DFT results

HSE gives Gd4BiSbC4 (P4/mmm) a calculated band gap of 0.00 eV.
GGA-PBEsol gives SnGe4Se5 (Immm, #71) a volume of 22.4 Å³ per atom.
revTPSS gives AlVCo (I4mm, #107) a density of states within about 0.2 eV of the Fermi level of 0.956 states/eV per atom and a mean Fermi velocity of 2.020 10⁵ m/s.
r2SCAN+rVV10 predicts that AlNi2Li (P4/mmm, #123) has a density of states within about 0.2 eV of the Fermi level of 0.391 states/eV per atom and a mean Fermi velocity of 4.833 10⁵ m/s.
GGA-PBEsol predicts that Al2YBP4 (Imm2, #44) has a density of states within about 0.2 eV of the Fermi level of 0.310 states/eV per atom.
r²SCAN predicts that HgMgSi2As4 (Aem2, #39) has an electron effective mass of 0.12 electron masses.
HSE gives SrCd5Se6 (C2/m) a calculated smallest direct gap of 1.623 eV.
MACE-MPA-0 (machine-learned potential) predicts that Zr5C4 (R-3m, #166) has a formation energy of -0.82 eV per atom.
GGA-PBEsol predicts that Ga3NiCo2 (P4/mmm, #123) (-1.5% (001) biaxial strain) has a volume of 11.7 Å³ per atom.
LDA predicts that Cu8Ag3 (C2/m) (remark: doubtful: it includes the strain energy of another functional's geometry) has a formation energy of 0.13 eV per atom.
HSE gives Ca2CN2H2 (P-3m1) (on the lattice of Sr2CN2H2) a mean distance to the nearest neighbour of 1.964 Å and a mean distance from the Ca site to its 7 nearest neighbours of 2.569 Å.
r²SCAN gives BiNiPdSrSb (P4/nmm, #129) a volume of 22.9 Å³ per atom.
PBEsol+DMFT gives Ru6Mo (C2/m, #12) (-2.4% (001) biaxial strain) a largest lasting moment of a d shell in the paramagnet of 0.128 μB, a largest instantaneous moment of a d shell of 1.763 μB and a mass enhancement of the quasiparticles of 1.195.
HSE gives Al3GaP3As (P3m1, #156) an elastic constant C33 of 180.8 GPa, an elastic constant C44 of 40.75 GPa, a Poisson's ratio (Hill average) of 0.256, a Vickers hardness (empirical estimate) of 7.516 GPa, a longitudinal speed of sound in a polycrystal of 6.942 km/s and a transverse speed of sound in a polycrystal of 3.977 km/s.
r²SCAN gives Mg2SiO4 (P-3m1, #164) (-0.8% (0001) biaxial strain) an electron effective mass of 0.42 electron masses.
vdW-DF-cx predicts that Cs4Ag2AsSb (Amm2) has a calculated band gap of 1.04 eV.
EAM (force field) predicts that Pd3CoFe2 (P2/m, #10) has a volume of 13.3 Å³ per atom.
GGA-PBEsol predicts that GaNiPdAu (Pmmm, #47) (remark: doubtful: it relaxed to a cell whose proportions differ from the given one's by over 8%; without LO-TO splitting) has a highest zone-center phonon of 224 cm⁻¹.
GGA-PBEsol predicts that MgHg2Be2S5 (I-4m2) has an elastic constant C13 of 62.08 GPa, an elastic constant C33 of 108.9 GPa, an elastic constant C44 of 26.06 GPa, a Poisson's ratio (Hill average) of 0.347, a longitudinal speed of sound in a polycrystal of 4.548 km/s and a transverse speed of sound in a polycrystal of 2.200 km/s.
OFR2 gives B2 GeTe a volume of 23.7 Å³ per atom. As measured, GeTe (Fm-3m) has a volume of 27.27 Å³/atom (diffraction).
HSE gives ZrCu2Sn (P63/mmc) (-3.6% biaxial strain in the (0001) plane, other dimensions held) a calculated band gap of 0.00 eV.
PBEsol+DMFT gives Co2Y4Mg3 (P2/m, #10) a largest lasting moment of a d shell in the paramagnet of 0.212 μB, a largest instantaneous moment of a d shell of 1.409 μB and a mass enhancement of the quasiparticles of 1.147.
GGA-PBEsol predicts that LiSmPd2P2 (P-3m1) (+2.4% uniaxial strain along [1-100]) has a magnetic moment of 0.92 μB per atom.
HSE gives Cu4BaP2 (R-3m, #166) a calculated band gap of 0.00 eV.